Calculated properties

Task: estimate the r2SCAN+D3(BJ)-ATM result for a neutral Cu monovacancy (VCu) in Ti2WCu (space group P4/mmm, no. 123) (32-atom supercell, referenced to the pure elements).
Answer: formation enthalpy 1.64 eV

Task: estimate the PBEsol+SOC result for L12 TiCo3 (space group Pm-3m, no. 221).
Answer: calculated VBM–CBM gap 0.00 eV

Q: What does DFT-PBEsol give for Ge substituting for B in GaAlBN3 (space group P21) (1 in 6) (remark: doubtful: the cell isn't fully relaxed)?
A: The ΔE_sub is 4.65 eV.

Task: estimate the DFT (r2SCAN) result for a Si-for-Nb substitution (SiNb) in niobium diboride (space group P-3m1, no. 164) (1 in every 18 substituted).
Answer: ΔE_sub 5.19 eV

Task: estimate the DFT (LDA) result for a neutral In monovacancy (VIn) (site 3 of 8) in In8PAs6Sb (space group Cm, no. 8) (32-atom supercell, referenced to the pure elements) (remark: doubtful: it includes the strain energy of another functional's geometry).
Answer: formation enthalpy 3.55 eV

Task: estimate the DFT-PBEsol result for La2NBi (space group P4/nmm).
Answer: volume per atom 26.7 Å³/atom

Task: estimate the hybrid DFT (HSE06) result for the (100) surface of BaIr2GaSn (space group P4/nmm) (6.6 Å film) (remark: doubtful: it includes the strain energy of another functional's geometry).
Answer: γ_surf 1.01 J/m^2

Experiment gives Cd0.6Mg0.4Te (alloy, F-43m) a band gap of 2.35 eV (film, 5 K).
Q: What does HSE03 give for the (100) surface of Mg2Cd3Te5 (space group C2) (15.3 Å film)?
A: The calculated minimum direct band gap is 1.593 eV.

Task: estimate the SevenNet-l3i5 (machine-learned potential) result for LaNi3Si2(10-10) (space group P6_3/mmc, no. 194) (10.2 Å thick layer).
Answer: γ_surf 1.51 J/m^2

Q: What does DFT (r2SCAN) give for a Br-for-Te substitution (BrTe) in CsCl-type barium telluride (1 in every 16 substituted)?
A: The lattice parameter along the a axis is 4.230 Å, the average bond length at the dopant site (8 nearest neighbors) is 3.726 Å and the volumetric strain based on volume per atom is -0.862 %.

Task: estimate the SevenNet-0 (machine-learned potential) result for a neutral Nb monovacancy (VNb) in Nb2Mo3 (space group R-3m, no. 166) (35-site supercell, μ_Nb at the Nb-rich limit).
Answer: formation enthalpy 2.79 eV

Q: What does HISS give for Rb2HOBr(010) (space group P2_1/m, no. 11) (8.8 Å thick layer)?
A: The calculated minimum direct band gap is 5.347 eV.

Task: estimate the r2SCAN+rVV10 result for an Al-for-Fe substitution (AlFe) in Fe2Co3Pt3 (space group Pmmm, no. 47) (1 in every 8 substituted) (remark: doubtful: it includes the strain energy of another functional's geometry).
Answer: ΔE_sub -1.16 eV

Q: What does hybrid DFT (HSE06) give for a P-for-C substitution (P_C) (site 4 of 6) in Ta4NbV3C8 (space group Pmm2, no. 25) (1 in every 16 substituted)?
A: The ΔE_sub is 1.90 eV.

Q: What does PET-OMAD-S (machine-learned potential) give for LiLuTe2 (space group R-3m, no. 166)?
A: The lowest optical phonon frequency at Γ (imaginary shown as negative) is 83.54 1/cm.

Task: estimate the DFT-PBEsol result for Sc2TaNbO8 (space group P2) (remark: doubtful).
Answer: reciprocal of the direction-averaged inverse hole effective mass 2.668 m_0

Task: estimate the HSE06+D3(BJ) result for a P-for-Te substitution (PTe) (site 1 of 2) in Zr3SSe3Te2 (space group P3m1, no. 156) (1 in every 8 substituted).
Answer: ΔE_sub 1.22 eV

Task: estimate the BEEF-vdW result for Mn4VFeGe2N2 (space group I422, no. 97) (remark: doubtful).
Answer: net magnetization 0.91 μB/atom

Task: estimate the DFT-PBEsol result for a boron-for-copper substitution in delafossite CuScO2 (space group #166) (1 in 13) (remark: doubtful).
Answer: ΔE_sub 2.51 eV

Task: estimate the r2SCAN+D3(BJ)-ATM result for Si substituting for As in Sc4AsTe3 (space group Cmmm) (1 in 4).
Answer: ΔE_sub 1.32 eV

Q: What does SevenNet-0 (machine-learned potential) give for a neutral S vacancy (next to 1 Hg and 3 Zn) in HgZnS2 (space group R3m) (28-atom cell, from the pure elements)?
A: The formation enthalpy is 1.96 eV.

Task: estimate the DFT (r2SCAN) result for a neutral N vacancy in Hf2ZrN (space group Pnna) (32-atom cell).
Answer: electronic density of states near the Fermi level (within about 0.4 eV) 0.587 states/eV per atom

Task: estimate the DFT (LDA) result for the (001) surface of ZnSi2O5 (space group Cmcm) (4.9 Å film) (remark: doubtful: it includes the strain energy of another functional's geometry).
Answer: γ_surf 1.23 J/m^2

Task: estimate the r2SCAN+SOC result for Ca2RhPdN (space group P4/mmm, no. 123).
Answer: electronic density of states near the Fermi level (within about 0.4 eV) 0.414 states/eV per atom